We ran MACE-MPA-0 (machine-learned potential) on MnPtPd2Ni4 (space group Pmmm) and found that its V/N is 13.1 Å3/atom.

We ran PET-OMat-S (machine-learned potential) on K2TlScBr6 (space group Fm-3m) (at 2 GPa) and found that its V/N is 35.8 Å3/atom.

We ran GW (G0W0@PBE) on Ga5AlN6 (space group P3m1) (-2.4% biaxial strain in the (0001) plane) and found that its computed lowest direct bandgap is 3.509 eV.

When half-Heusler ZrNiSn (space group F-43m) (-2% biaxial strain in the (001) plane) is calculated with PET-MAD-S 1.6 (machine-learned potential) (remark: without LO-TO splitting), the highest Γ-point phonon frequency is 235 cm^-1.

When SrHfO3 (space group Cmcm) (+0.5% uniaxial strain along [100]) is calculated with DFT (PBE), the strain energy is 0.237 meV per atom and the uniaxial stress σ (positive in tension) is 1.290 GPa.

We ran DFT (PBEsol) on alpha-quartz SiO2 (space group P3_221) (+3% uniaxial strain along [1-100]) (remark: without LO-TO splitting) and found that its highest Γ-point phonon frequency is 1147 cm^-1. In experiments on unstrained SiO2 (P3221), the highest zone-centre phonon is 1157 cm⁻¹ (1.5 K, infrared reflectivity fit).

We ran TPSS on HfZr2N3 (space group C2/m) (remark: doubtful: it includes the strain energy of another functional's geometry) and found that its enthalpy of formation is -1.86 eV/atom.

We ran PET-OMat-S (machine-learned potential) on NbSi7C8 (space group P3m1) and found that its enthalpy of formation is -0.15 eV/atom.

When Na4IrO4 (space group I4/m) is calculated with DFT (r2SCAN), the net spin moment is 0.05 Bohr magnetons per atom.

When Cd2SSe (space group I212121) is calculated with DFT (LDA), the electron effective mass is 0.05 mₑ.

We ran MEAM (force field) on MnFe2Co2 (space group Fmmm) (+2.25% biaxial strain in the (001) plane, other dimensions held) (remark: doubtful: it relaxed to a cell whose proportions differ from the given one's by over 8%) and found that its strain energy is 13.97 meV per atom and its average in-plane normal stress (+ tensile, − compressive) is 8.175 GPa.

When LaCuOTe (space group P4/nmm) is calculated with hybrid DFT (HSE06), the computed lowest direct bandgap is 2.264 eV. Experiment gives it a band gap of 2.4 eV (powder, optical measurement).

We ran DFT (r2SCAN) on WTi3Si4 (space group Pmm2) (at 8 GPa) and found that its a-axis length is 2.928 angstrom, its unit-cell parameter b is 8.084 angstrom, its unit-cell parameter c is 4.755 angstrom, its D_calc is 6.488 g cm⁻³, its average nearest-neighbour interatomic distance is 2.590 angstrom and its shortest bond length from W to its first coordination sphere is 2.575 angstrom.

When CuIn3 (space group R-3m) is calculated with DFT (PBEsol) (remark: doubtful), the average electron speed at the Fermi level is 11.06 10⁵ m/s.

We ran SevenNet-l3i5 (machine-learned potential) on ordered Cd0.5Zn0.5SnO3 (space group R3) and found that its softest optical mode frequency at q = 0 (negative if unstable) is 97.39 cm^-1.

We ran DFT (PBEsol) on wurtzite HgSe (space group P63mc) and found that its D_calc is 8.018 g cm⁻³, its average nearest-neighbour interatomic distance is 2.657 angstrom, its a-axis length is 4.341 angstrom, its unit-cell parameter c is 7.095 angstrom and its mean bond length between the Hg site and its 4 nearest neighbours is 2.659 angstrom. Measurements on HgSe (zincblende, F-43m) find a density of 8.24 g/cm³.

We ran DFT (r2SCAN) on A15 Cr3Pt (space group Pm-3n) (started as Pm-3n) and found that its density of states within about 0.2 eV of the Fermi energy is 1.456 states/eV per atom and its relative energy vs. the P63/mmc polymorph is -4.03 meV per atom.

We ran DFT (PBE) on ZrSnSe4 (space group P2/m) (-3% biaxial strain in the (100) plane) (remark: doubtful: the k-mesh, or the interpolation on it, may be too coarse) and found that its density of states within about 0.2 eV of the Fermi energy is 0.226 states/eV per atom.

We ran DFT (PBEsol) on a sheet of HfSSe and found that its electron effective mass is 0.32 mₑ.

We ran DFT (PBEsol) on Na2MnN2 (space group P-3m1) and found that its D_calc is 3.199 g cm⁻³, its average nearest-neighbour interatomic distance is 2.123 angstrom, its a-axis length is 2.975 angstrom, its unit-cell parameter c is 8.734 angstrom and its mean bond length between the Na site and its 3 nearest neighbours is 2.321 angstrom.

When ordered Hf0.5Zr0.5Se2 (space group P-4m2) is calculated with GLLB-SC, the electron effective mass is 0.47 mₑ.

We ran r2SCAN+D3(BJ)-ATM on V2Sn2S7Se (space group P3m1) and found that its computed band gap is 0.00 eV.

We ran DFT (PBEsol) on rock-salt BaSe (space group Fm-3m) (+2.4% uniaxial strain along [111]) and found that its static dielectric constant is 14.0. In experiments on unstrained BaSe (Fm-3m), the static permittivity is 10.7.

We ran PET-OMAD-S (machine-learned potential) on cubic LaAlO3 (space group Pm-3m) (at 12 GPa) and found that its V/N is 10.3 Å3/atom. Measurements on LaAlO3 (Pm-3m) at ambient pressure find a volume of 11.08 Å³/atom (diffraction).

We ran DFT (PBEsol) on Ga6AlP3As4 (space group R3m) (+1.5% uniaxial strain along [11-20]) and found that its hole effective mass (harmonic mean over directions) is 0.155 mₑ, its strain energy is 1.699 meV per atom and its uniaxial stress σ (positive in tension) is 1.750 GPa.

We ran CHGNet 0.3.0 (machine-learned potential) on ordered Zr0.5Ti0.5O2 (space group I-4m2) (+1.5% uniaxial strain along [001]) (remark: without LO-TO splitting) and found that its highest Γ-point phonon frequency is 597 cm^-1. Measurements on unstrained Zr0.5Ti0.5O2 (zirconium titanate, Zr/Ti disordered, Pbcn) find a highest zone-centre phonon of 790 cm⁻¹ (powder, Raman spectroscopy).

When TaAl (space group C2/m) is calculated with DFT (PBEsol), the D_calc is 10.40 g cm⁻³, the average nearest-neighbour interatomic distance is 2.789 angstrom, the a-axis length is 10.69 angstrom, the unit-cell parameter b is 2.811 angstrom, the unit-cell parameter c is 5.000 angstrom and the interaxial angle β in the conventional cell is 117.9 degrees.

We ran PW91 on TlBiS2 (space group R-3m) (-1.2% uniaxial strain along [11-20]) and found that its computed lowest direct bandgap is 0.277 eV. In experiments on unstrained TlBiS2 (R-3m), the band gap is 0.4 eV.

We ran MACE-MPA-0+D3(BJ) (machine-learned potential) on LiCuAg6O4 (space group C2) and found that its bulk modulus is 91 GPa.

When ordered Ga0.5In0.5P0.5Sb0.5 (space group Pmm2) (+2% biaxial strain in the (001) plane) is calculated with DFT (PBE), the V/N is 28.7 Å3/atom.

When VPtSe2Te2 (space group P3m1) (on the lattice of TaPtSe2Te2) is calculated with DFT (LDA), the density of states within about 0.2 eV of the Fermi energy is 0.543 states/eV per atom, the spin polarization near E_F is 64.16 % and the max. atomic spin moment m_s is 1.264 μ_B.

When CuPt (space group P4/mmm) (at 4.5 GPa) is calculated with DFT (PBE), the V/N is 13.6 Å3/atom.